Q: What does r2SCAN give for ordered Cd0.5Zn0.5Se in P-4m2, #115?
A: The average volume per atom is 25.6 Å3/atom.

Q: What does PBEsol give for NbTaLi2O6 in R-3, #148?
A: The calculated energy gap is 2.77 eV.

Task: estimate the PBE result for CaMnSSe in Cm (+0.8% uniaxial strain along [100]).
Answer: net spin moment 0.00 μB/atom

Q: What does LDA give for MoWNb2Se8 in Pmm2, #25 (remark: doubtful: it includes the strain energy of another functional's geometry)?
A: The E_form is -0.77 eV atom⁻¹.

Task: estimate the PBE result for ordered Cs0.5K0.5I in P-3m1, #164.
Answer: harmonic average of the effective mass of holes over crystal directions 1.248 mₑ, isotropic shear modulus μ (Hill approximation) 4.42 GPa, Young's modulus E in the Hill approximation 11.42 GPa, elastic stiffness c11 13.09 GPa and elastic stiffness c12 6.95 GPa

Q: What does HSE06 give for TiZrHf2S8 in P-42m, #111 (P = 5 GPa)?
A: The calculated Eg^dir is 1.467 eV.

When Cr2MnS4 (Fd-3m) is measured, the ordered moment is 4.7 μB (powder, for Mn, 4.2 K, neutron diffraction).
Q: What does PBEsol give for spinel Cr2MnS4 (remark: not the ground state)?
A: The largest local magnetic moment (spin contribution) is 4.098 μB.

Q: What does PBE+U give for FeScO3 in Cc, #9?
A: The E_form is -2.82 eV atom⁻¹.

Q: What does MEAM (force field) give for Cu2Co in I4/mmm, #139 (+2% (110) biaxial strain)?
A: The average volume per atom is 11.9 Å3/atom.

Q: What does PBE give for ordered Hf0.5Ti0.5Si2 in F222, #22 (P = 5 GPa)?
A: The average volume per atom is 14.8 Å3/atom.

Q: What does HSE06@PBE give for TaSbO5 in Pm, #6?
A: The calculated Eg^dir is 3.352 eV.

Q: What does vdW-DF-C09 give for Ba2SnPbO6 in P4/mmm (remark: doubtful)?
A: The N(E) within ~0.2 eV of EF is 0.087 states/eV per atom.